First-principles data

With PET-OMAD-S (machine-learned potential), we obtain for tetragonal As1 Ta1 Y1 (No. 139) a B_0 of 114 GPa.

With DD-r²SCANH, we obtain for Al7P4As3 (R3) a theoretical bandgap of 2.48 eV.

Calculations on hexagonal Fr1 S2 Sc1 (No. 194) with PET-MAD-S 1.6 (machine-learned potential) yield a lowest ω_opt(Γ) (< 0 if imaginary) of 29.54 cm-1.

With WC, we obtain for tetragonal Hf2 Sb3 Sn1 (No. 115) a DOS near E_F (about ±0.2 eV) of 0.366 states/eV per atom.

With MACE-MPA-0 (machine-learned potential), we obtain for Pd2P4S11O (P2) a Θ_D (elastic) of 228.6 K.

Calculations on monoclinic Ba2 Cd2 Cu2 S5 (No. 12) (-2% [001] uniaxial strain) with r²SCAN+rVV10 yield a cell volume per atom of 22.4 A^3/atom.

Calculations on trigonal Hf1 N3 Sc2 (No. 164) with PET-OMat-S (machine-learned potential) yield a lowest ω_opt(Γ) (< 0 if imaginary) of 135.0 cm-1.

Calculations on monoclinic Cd4 Se5 Te1 Zn2 (No. 8) with hybrid DFT (HSE06) yield an average bond length from Zn to its 4 closest atoms of 2.556 Å.

Calculations on monoclinic Ag2 Au1 F6 Na3 (No. 12) with DFT (r2SCAN) yield an average electron effective mass of 1.05 m₀.

With DFT (r2SCAN), we obtain for trigonal C1 N5 Nb4 V2 (No. 156) a ρ_ph(300 K) in the ab plane of 23.18 uOhm cm, a phonon-induced electrical resistivity in the c direction at room temperature of 62.45 uOhm cm, an electron-phonon coupling parameter of 0.285 and an electronic mean free path at room temperature of 7.577 nm.

With MACE-MPA-0 (machine-learned potential), we obtain for trigonal Ca1 F6 V1 Zn1 (No. 149) (remark: without LO-TO splitting) an ω_max(Γ) of 419 cm-1.

Calculations on orthorhombic C4 Si3 W1 (No. 38) ((001) biaxial strain, ε = -1.5%) with GFN1-xTB (tight binding) yield a DOS near E_F (about ±0.2 eV) of 0.113 states/eV per atom, an elastic strain energy of 4.124 meV per atom and an average in-plane stress (tensile positive) of -4.154 GPa.

Calculations on tetragonal Hf1 Ta1 W3 (No. 107) with DFT (r2SCAN) yield a mass per unit volume of 17.61 g/cm3, an avg. NN distance r_NN of 2.762 Å, an a-axis length of 3.232 Å, a lattice parameter c of 16.45 Å and a Hf-site bond length averaged over the 8 nearest neighbours of 2.889 Å.

With DFT (PBEsol), we obtain for MnSi4 (Im-3m) a ΔE_f of 0.00 eV/atom.

Calculations on monoclinic Be1 Mg3 S2 Se1 Te1 (No. 8) with DD-r²SCANH+SOC yield a theoretical minimum direct band gap of 4.111 eV.

Calculations on CaHfSiO5 (C2/c) with SevenNet-0+D3(BJ) (machine-learned potential) yield a cell volume per atom of 12.7 A^3/atom.

With GFN1-xTB (tight binding), we obtain for orthorhombic ordered GaAs0.8Sb0.2 (No. 44) a B_0 of 56 GPa.

Calculations on CaPo (Fm-3m) with DFT (r2SCAN) yield a theoretical bandgap of 1.80 eV.

Calculations on PdNiSn4 (R-3m) (on the lattice of CoNiSn4) with DFT (r2SCAN) yield a lowest ω_opt(Γ) (< 0 if imaginary) of 69.30 cm-1.

With DFT (r2SCAN), we obtain for rutile (titanium dioxide) (remark: without LO-TO splitting) an ω_max(Γ) of 812 cm-1. In experiments on it, the highest zone-centre phonon is 826 cm⁻¹ (rutile, Raman).

Calculations on tetragonal Au1 Ir2 Ti1 (No. 123) with hybrid DFT (HSE06) yield a DOS near E_F (about ±0.2 eV) of 0.559 states/eV per atom and a Fermi-surface average of v_F of 4.177 10⁵ m/s.

Calculations on trigonal Al1 In3 N3 Sb1 (No. 156) with DFT (r2SCAN) yield a DOS near E_F (about ±0.2 eV) of 0.093 states/eV per atom.

Calculations on tetragonal La1 Rh1 Sn3 (No. 107) with hybrid DFT (HSE06) (remark: without LO-TO splitting) yield an ω_max(Γ) of 232 cm-1.

With r²SCAN-L, we obtain for tetragonal Ag1 In2 Pt1 (No. 123) a cell volume per atom of 19.4 A^3/atom.